{"formula": "(100) Sn4GeTe5 surface", "sg": "I4, #79", "case": "9.8 Å thick film", "xc": "HSE06 hybrid DFT", "calculated smallest direct gap [eV]": 1.130}
{"formula": "scandium(III) selenide", "sg": "P21/m, #11", "experimental value": "Sc2Se3 (Fddd): band gap = 2.13 eV", "xc": "HSE06 hybrid DFT", "calculated smallest direct gap [eV]": 1.903}
{"formula": "LiAlH4", "sg": "I41/a", "case": "(001) surface, 5.2 Å film", "xc": "HSE06 hybrid DFT", "calculated smallest direct gap [eV]": 5.545}
{"formula": "BaSrSeTe", "sg": "R3m", "case": "(11-20) surface, 4.6 Å film", "xc": "WC", "calculated smallest direct gap [eV]": 2.436}
{"formula": "(100) Ge2Si surface", "sg": "P21, #4", "case": "H-capped slab of thickness 11.7 Å", "xc": "HSE06 hybrid DFT", "calculated smallest direct gap [eV]": 1.769, "surface energy relative to the bulk and H2 molecules [J/m²]": 0.269}
{"formula": "(11-20) lithium hexafluoroplumbate surface", "sg": "P-31m, #162", "case": "5.0 Å thick film", "xc": "HSE06 hybrid DFT", "calculated smallest direct gap [eV]": 4.731}
{"formula": "LaFAt2", "sg": "R3m", "xc": "DFT-LDA", "calculated smallest direct gap [eV]": 1.973}
{"formula": "(100) NbNaKOF5 surface", "sg": "P4/nmm, #129", "case": "6.0 Å thick film", "xc": "HSE06 hybrid DFT", "calculated smallest direct gap [eV]": 6.679}
{"formula": "(010) CaH2PbO2Br2 surface", "sg": "Cm, #8", "case": "7.8 Å thick film", "xc": "HSEsol", "calculated smallest direct gap [eV]": 4.341}
{"formula": "(11-20) Zn3Cd2Se5 surface", "sg": "R3m, #160", "case": "4.1 Å thick film", "xc": "r2SCAN meta-GGA", "calculated smallest direct gap [eV]": 2.586}
{"formula": "ScCuOS", "sg": "R-3m", "case": "(11-20) surface, 3.6 Å film", "xc": "HSE06 hybrid DFT", "calculated smallest direct gap [eV]": 2.472}
{"formula": "AgCuS", "sg": "Pnma", "case": "(100) surface, 11.9 Å film", "experimental value": "bulk AgCuS (room-temperature orthorhombic (beta), Cmc21): band gap = 0.9 eV (optical diffuse reflectance)", "xc": "sX-LDA", "calculated smallest direct gap [eV]": 0.822}
{"formula": "(010) Ba2GeO2Te2 surface", "sg": "P21/m, #11", "case": "9.6 Å thick film", "xc": "HSE03", "calculated smallest direct gap [eV]": 1.993}
{"formula": "Au2BrI", "sg": "P42cm, #101", "case": "freestanding sheet, N = 4 layers", "xc": "HISS", "calculated smallest direct gap [eV]": 1.638, "hole mass (harmonic mean over directions) [m_e]": 0.373}
{"formula": "(010) Na2CsH2F surface", "sg": "Immm, #71", "case": "4.6 Å thick film", "xc": "HISS+SOC", "calculated smallest direct gap [eV]": 4.517}
{"formula": "(100) LaMgNO surface", "sg": "Pca21, #29", "case": "14.2 Å thick film", "xc": "r2SCAN+D3(BJ)-ATM", "calculated smallest direct gap [eV]": 1.826}
{"formula": "InGeTe3", "sg": "P-31m", "case": "sheet, 2 layers", "xc": "HSE12", "calculated smallest direct gap [eV]": 1.620}
{"formula": "PtSn4S10", "sg": "C2/m, #12", "case": "freestanding sheet, N = 2 layers", "xc": "rev-vdW-DF2", "calculated smallest direct gap [eV]": 1.376}
{"formula": "AuAsTe", "sg": "Pca21, #29", "xc": "HSE06+D3", "calculated smallest direct gap [eV]": 0.766}
{"formula": "(11-20) tristrontium dibismuthide surface", "sg": "P-3m1, #164", "case": "11.2 Å thick film", "xc": "r2SCAN+SOC", "calculated smallest direct gap [eV]": 0.361}
{"formula": "(11-20) SrAs surface", "sg": "P-6m2, #187", "case": "14.4 Å thick film", "xc": "r2SCAN meta-GGA", "remark": "doubtful: the gap is so narrow that the bands may be crossed or inverted", "calculated smallest direct gap [eV]": 0.163}
{"formula": "AgScP2Se6", "sg": "P-31c, #163", "case": "freestanding sheet, thickness 1 layer", "xc": "HISS", "calculated smallest direct gap [eV]": 3.102}
{"formula": "(100) AlGa3Sc2N6 surface", "sg": "C2/m, #12", "case": "4.5 Å thick film", "xc": "GW (G0W0 from PBEsol)", "calculated smallest direct gap [eV]": 1.295}
{"formula": "(11-20) lanthanum scandate surface", "sg": "P-6m2, #187", "case": "11.9 Å thick film", "experimental value": "bulk LaScO3 (Pnma): band gap = 6.0 eV (onset of optical conductivity)", "xc": "HSE06 hybrid DFT", "calculated smallest direct gap [eV]": 2.701}